Computed values

## Cd2Pb3S5 (space group No. 139)
TASK results
hole mass (harmonic mean over directions): 0.303 m_e

## GeSnSeTe (space group P63mc)
r²SCAN+rVV10 results
hole mass (harmonic mean over directions): 0.461 m_e

## GaIn2Sc2N5 (space group No. 160), at 5 GPa
PBEsol results
remark: doubtful
hole mass (harmonic mean over directions): 0.442 m_e

## SnSbSe (space group Pnna), on the lattice of SnAsSe
rev-vdW-DF2 results
remark: doubtful
hole mass (harmonic mean over directions): 0.241 m_e

## C6H14N4O6 (space group No. 14), +1.5% biaxial strain in the (100) plane
r²SCAN+D3(BJ) results
remark: doubtful
hole mass (harmonic mean over directions): 5.624 m_e

## CH7N7O4 (space group No. 7), at 4 GPa
rVV10 results
remark: doubtful
hole mass (harmonic mean over directions): 5.269 m_e

## Mg2MnAs2O8 (space group P-1)
r2SCAN results
hole mass (harmonic mean over directions): 4.947 m_e
largest spin moment on one atom: 4.527 μB

## ScCo2TaO6 (space group R3)
HSE12s results
remark: doubtful: the cells may be in different spin or electronic states, so their differences needn't come from the stated change
hole mass (harmonic mean over directions): 6.124 m_e
largest spin moment on one atom: 2.013 μB

## Rh3IrTi4As4 (space group No. 215)
rSCAN results
hole mass (harmonic mean over directions): 0.526 m_e

## Cu2Na4I5Cl (space group No. 12)
AM05 results
hole mass (harmonic mean over directions): 1.066 m_e

## Mg7CdS6Se2 (space group No. 156)
PBEsol+D3(BJ) results
hole mass (harmonic mean over directions): 0.646 m_e

## CrRbS2O8 (space group No. 147), +1.2% shear strain between [0001] and [1-100]
r2SCAN results
remark: doubtful
hole mass (harmonic mean over directions): 7.373 m_e

## palmierite-type Ba3P2O8
TASK results
hole mass (harmonic mean over directions): 2.327 m_e

## Nb2Ba3O8 (space group No. 166), on the lattice of Sr3Nb2O8
r2SCAN results
hole mass (harmonic mean over directions): 1.281 m_e

## lead(II) carbonate (space group No. 59), at 4 GPa
revTPSS results
remark: doubtful
hole mass (harmonic mean over directions): 2.414 m_e

## Hg3PbTe4 (space group No. 160)
r2SCAN results
remark: doubtful: the gap is so narrow that the bands may be inverted
hole mass (harmonic mean over directions): 0.151 m_e

## C4H10Br2CuN10 (space group No. 2), at 8 GPa
LDA results
remark: doubtful
hole mass (harmonic mean over directions): 4.319 m_e

## YTaO4 (space group P21)
PBEsol results
hole mass (harmonic mean over directions): 1.875 m_e
shear modulus (Hill average): 87.81 GPa
Young's modulus (Hill average): 224.4 GPa
Poisson's ratio (Hill average): 0.278
longitudinal speed of sound in a polycrystal: 6.018 km/s
measured: YTaO4 (P2/c): Young's modulus = 182 GPa (film, nanoindentation)

## Cs2TlAlCl6 (space group Fm-3m), -1.5% biaxial strain in the (111) plane
PBEsol results
hole mass (harmonic mean over directions): 1.158 m_e
energy relative to the unstrained cell: 0.939 meV/atom
mean in-plane stress, positive in tension: -0.285 GPa

## C7BrF4N (space group Pna21), at 4 GPa
r²SCAN+D3(BJ)+SOC results
hole mass (harmonic mean over directions): 1.853 m_e

## C18H12N4 (space group P-1), at 2 GPa
r²SCAN+D3(BJ)-ATM results
hole mass (harmonic mean over directions): 0.554 m_e

## zinc-blende GaN (space group F-43m), +0.8% uniaxial strain along [110]
GLLB-SC results
hole mass (harmonic mean over directions): 0.425 m_e
measured: unstrained GaN (wurtzite, P63mc): hole mass = 0.8 m_e (approximate)

## Al3Ga4N7 (space group No. 160)
r2SCAN results
hole mass (harmonic mean over directions): 0.764 m_e

## AgAlSe2O8 (space group C2/m), at 6 GPa
HSE06 results
remark: doubtful
hole mass (harmonic mean over directions): 1.995 m_e

## RhPbNaH6 (space group No. 216)
AM05 results
hole mass (harmonic mean over directions): 0.997 m_e

## FeLiBr2I2 (space group No. 5), +1.5% biaxial strain in the (001) plane, other dimensions held
HSE06 results
hole mass (harmonic mean over directions): 3.464 m_e
largest spin moment on one atom: 3.964 μB
energy relative to the unstrained cell: 0.589 meV/atom
mean in-plane stress, positive in tension: 0.158 GPa

## PtS (space group P42/m), +0.75% shear strain between [100] and [001]
GFN1-xTB (tight binding) results
remark: doubtful
hole mass (harmonic mean over directions): 0.744 m_e

## Sn2CaRb2Se4 (space group No. 12)
r2SCAN results
remark: doubtful
hole mass (harmonic mean over directions): 0.595 m_e

## C17H15NO4 (space group No. 1)
r²SCAN+D3(BJ) results
remark: doubtful
hole mass (harmonic mean over directions): 5.618 m_e

## Pb3CdSeTe3 (space group Cm), +1% biaxial strain in the (001) plane
r2SCAN results
hole mass (harmonic mean over directions): 0.287 m_e
energy relative to the unstrained cell: 1.513 meV/atom
mean in-plane stress, positive in tension: 0.783 GPa

## SnGe2SiO8 (space group Cmmm), +1.6% uniaxial strain along [010], other dimensions held
r2SCAN results
hole mass (harmonic mean over directions): 1.456 m_e
energy relative to the unstrained cell: 3.375 meV/atom
uniaxial stress, positive in tension: 7.496 GPa

## PbZn2O3 (space group Immm)
TASK results
hole mass (harmonic mean over directions): 0.963 m_e